Ta₂Ge (I4/mmm, #139)
functional: r2SCAN+SOC
density of states within about 0.2 eV of the Fermi level: 0.400 states/eV per atom
mean Fermi velocity: 5.624 10⁵ m/s

arsenopyrite-type FeAsTe
functional: HSE06
volume: 17.6 Å³ per atom

Sc₂N (P3̄m1, #164), at the lattice parameters of Sc₂O
functional: r2SCAN
remark: without LO-TO splitting
top optical phonon: 460 cm⁻¹

CTe2 (Pa-3)
functional: rev-vdW-DF2
remark: doubtful: the result may have an error that comes from the set-up or the analysis
lowest optical phonon at the zone centre (negative if imaginary): -129.7 cm⁻¹

hexagonal tungsten silicide
functional: PET-OMAD-S (machine-learned potential)
shear modulus (Hill average): 136.0 GPa
Young's modulus (Hill average): 336.9 GPa
elastic constant C11: 409.4 GPa
elastic constant C12: 88.50 GPa
elastic constant C13: 142.1 GPa
elastic constant C33: 372.3 GPa
experimental value: WSi2 (I4/mmm): shear modulus 204 GPa, Young's modulus 468 GPa

titanium monoarsenide (P4/nmm, #129)
functional: PBEsol+DMFT
largest lasting moment of a d shell in the paramagnet: 0.189 μB
largest instantaneous moment of a d shell: 1.621 μB
mass enhancement of the quasiparticles: 1.223

Ti2AlRh (P4/mmm)
functional: AM05
volume: 14.8 Å³ per atom

dimagnesium silicate (Cmc2₁, #36), at 5 GPa
functional: rigid-ion Morse (force field)
volume: 8.9 Å³ per atom
experimental value: Mg2SiO4 (Pnma) at ambient pressure: volume 10.37 Å³/atom (295 K, diffraction)

Zn₂SrO₃ (Immm, #71)
functional: r2SCAN
mean electron mass: 0.30 electron masses

NbPt2 (Immm), +1.5% shear strain between [100] and [001]
functional: r2SCAN+D3(BJ)+SOC
density of states within about 0.2 eV of the Fermi level: 0.518 states/eV per atom
mean Fermi velocity: 6.226 10⁵ m/s
energy relative to the unstrained cell: 0.944 meV/atom
shear stress: 1.272 GPa

Al₂In₂N₃As (Pmm2, #25)
functional: r2SCAN
density of states within about 0.2 eV of the Fermi level: 0.101 states/eV per atom

NbTaAsP (Pc, #7)
functional: SevenNet-l3i5 (machine-learned potential)
shear modulus (Hill average): 87.78 GPa
Young's modulus (Hill average): 227.2 GPa
Poisson's ratio (Hill average): 0.294
longitudinal speed of sound in a polycrystal: 5.675 km/s
transverse speed of sound in a polycrystal: 3.064 km/s
elastic Debye temperature: 397.1 K

Mg2GeSiP4 (I-4), on the lattice of Mg2SnSiP4
functional: r2SCAN
lowest optical phonon at the zone centre (negative if imaginary): 131.2 cm⁻¹

Al₂Ni₃PdZr₂ (P3m1, #156)
functional: HSE06
energy of formation: -0.73 eV per atom

Ti₂GeN (P6₃/mmc, #194)
functional: HSE03+SOC
calculated band gap: 0.00 eV

AlGaNP (R3m, #160)
functional: PET-OMAD-S (machine-learned potential)
energy of formation: -0.47 eV per atom

MgTl2SiS4 (I-42m)
functional: PBEsol
energy of formation: -0.78 eV per atom

AlCu₄Ti (F4̄3m, #216)
functional: MS-B86bl
energy of formation: -0.16 eV per atom

ZrSc₂Ba₃S₇O₂ (C2/m, #12)
functional: MACE-MPA-0 (machine-learned potential)
remark: doubtful: the cell and its end members may not have kept one structure
energy of mixing from Ba3Sc2ZrO9 and Ba3Sc2ZrS9 in the P-3m1 structure: -74.22 meV/atom

Na₂SeS (P6₃mc, #186)
functional: PBEsol
hole mass (harmonic mean over directions): 0.655 m_e
shear modulus (Hill average): 13.38 GPa
Young's modulus (Hill average): 34.15 GPa
highest zone-centre vibration of the computed cell: 343.1 cm⁻¹
energy of mixing from NaSe and NaS in the P63/mmc structure: 10.84 meV/atom
Poisson's ratio (Hill average): 0.276

L1₁-ordered CuPt
functional: MACE-MPA-0 (machine-learned potential)
energy of formation: -0.17 eV per atom

In₂Zn₂SrBa (P3̄m1, #164)
functional: r2SCAN
remark: without LO-TO splitting
top optical phonon: 147 cm⁻¹

CdPdTi₆ (Pm3̄, #200)
functional: PBEsol
volume: 16.3 Å³ per atom

vanadium metal (Fddd, #70)
functional: vdW-DF-cx
density of states within about 0.2 eV of the Fermi level: 1.325 states/eV per atom
mean Fermi velocity: 3.928 10⁵ m/s

SrAuGa2Sn (Imm2)
functional: LDA
volume: 22.0 Å³ per atom

CuGePO (R3m, #160)
functional: SevenNet-0 (machine-learned potential)
remark: without LO-TO splitting
top optical phonon: 577 cm⁻¹

wurtzite boron monoarsenide, at 16 GPa
functional: HSE06
calculated band gap: 1.58 eV
experimental value: BAs (F-43m) at ambient pressure: band gap 1.8 eV (approximate value)

Bi₂ZnF₈ (C2/m, #12)
functional: WC
mean electron mass: 1.61 electron masses

Pb₄CaSe₃S₂ (Cm, #8)
functional: HSE06
calculated band gap: 1.48 eV

Pd₂PtTi (P4/mmm, #123)
functional: PET-OMAD-S (machine-learned potential)
energy of formation: -0.76 eV per atom

Zn₃Ba₂ (P3̄m1, #164)
functional: vdW-DF-cx
calculated band gap: 0.00 eV

TiZnAl (Immm)
functional: PBEsol
volume: 15.1 Å³ per atom